Simulation summary

crystal & space group & system & theory & remark & result & lab value \\
\hline
CoCrGe & P6$_{3}$/mmc & - & HISS & doubtful: it relaxed to a cell whose proportions differ from the given one's by over 8% & min. optical phonon freq. at Γ (imag. as negative) -271.9 cm^-1 & - \\
LiNaLa$_{2}$Sr$_{2}$S$_{2}$Se$_{4}$ & Amm2 & - & r²SCAN & - & computed bandgap 2.23 eV & - \\
Ag3O2 & R-3m & - & PBEsol & - & computed bandgap 0.00 eV & - \\
HInSe$_{2}$ & R3m & - & rMGGAC & - & m$_{h}$* (harmonic average over directions) 0.865 m0 & - \\
Al$_{4}$PAs$_{2}$Sb & R3m & at 6 GPa & mTASK & - & computed bandgap 1.08 eV & - \\
Ti$_{2}$Hf$_{3}$SSe$_{9}$ & P3m1 & - & r2SCAN+rVV10 & - & cell volume per atom 23.7 A^3/atom & - \\
TeP$_{2}$O$_{6}$F$_{2}$ & P$\bar{3}$ & +1% biaxial strain in the (0001) plane & SevenNet-0+D3(BJ) (machine-learned potential) & - & cell volume per atom 14.9 A^3/atom & - \\
PbO (lead monoxide) & P4$_{2}$/mnm & - & SevenNet-0 (machine-learned potential) & - & min. optical phonon freq. at Γ (imag. as negative) -217.9 cm^-1 & - \\
IrFe$_{4}$ & I4/m & - & GAM & - & E$_{form}$ -0.11 eV/atom & - \\
RhY$_{2}$Ge & Amm2 & - & PBEsol & - & aggregate shear-wave velocity V$_{S}$ 2.197 km/s; θ$_{D}$ from elastic constants 264.2 K & - \\
CdSe (cadmium selenide) & Fm$\bar{3}$m & -1% biaxial strain in the (001) plane & r2SCAN+D3(BJ) & - & cell volume per atom 22.3 A^3/atom & unstrained CdSe (P63mc): volume 28.05 Å³/atom (diffraction) \\
Fr2Cs3RbH6 & Cm & - & r²SCAN & without LO-TO splitting & top zone-centre optical mode 715 cm^-1 & - \\